B2AlPSb2 (I-4m2)
functional: rSCAN
remark: doubtful: it includes the strain energy of another functional's geometry
formation energy: 0.25 eV/atom

SiGe (Pmma), (001) biaxial strain, ε = -1.5%
functional: GGA-PBEsol
transverse speed of sound in a polycrystal: 3.771 km/s
elastic Debye temperature: 451.8 K

antifluorite Li2Te
functional: GGA-PBE
calculated smallest direct gap: 3.131 eV

K2Te (Fm-3m), +1% uniaxial strain along [001]
functional: SCAN
remark: doubtful
hole mass (harmonic mean over directions): 6.974 m_e

Sn (Cmce)
functional: GGA-PBEsol
density of states within about 0.4 eV of the Fermi level: 0.496 states/eV per atom
highest zone-centre vibration of the computed cell: 137.2 cm⁻¹

magnesium zinc oxide MgZnO2 (P-6m2), under uniaxial strain of -1% in the [1-100] direction
functional: rigid-ion Morse (force field)
lowest optical phonon at the zone centre (negative if imaginary): 219.0 cm⁻¹

w-BN (P63mc)
functional: revPBE
calculated band gap: 5.38 eV
measured: BN (hexagonal, P63/mmc): band gap = 6.4 eV (approximate)

Ru-Ni compound Ru3Ni (P-6m2)
functional: GGA-PBEsol
calculated band gap: 0.00 eV

NiB (Cmcm), -3.6% biaxial strain in the (100) plane
functional: r²SCAN
density of states within about 0.2 eV of the Fermi level: 0.288 states/eV per atom
mean Fermi velocity: 4.521 10⁵ m/s
Drude plasma energy (mean over directions): 5.070 eV
resistivity times mean free path, ρλ (mean over directions): 10.56 10⁻¹⁶ Ω m²
energy relative to the unstrained cell: 31.43 meV/atom
mean in-plane stress, positive in tension: -18.95 GPa

Li3Sb (Fm-3m), -1.6% uniaxial strain along [110]
functional: GGA-PBEsol
bulk modulus: 35 GPa

tetragonal TiH2
functional: PET-OMAD-S (machine-learned potential)
volume: 7.0 Å³/atom
measured: volume = 7.25 Å³/atom (diffraction)

Al (Fm-3m), at 15 GPa
functional: GGA-PBEsol
volume: 14.1 Å³/atom
measured: Al (Fm-3m) at ambient pressure: volume = 16.60 Å³/atom (diffraction)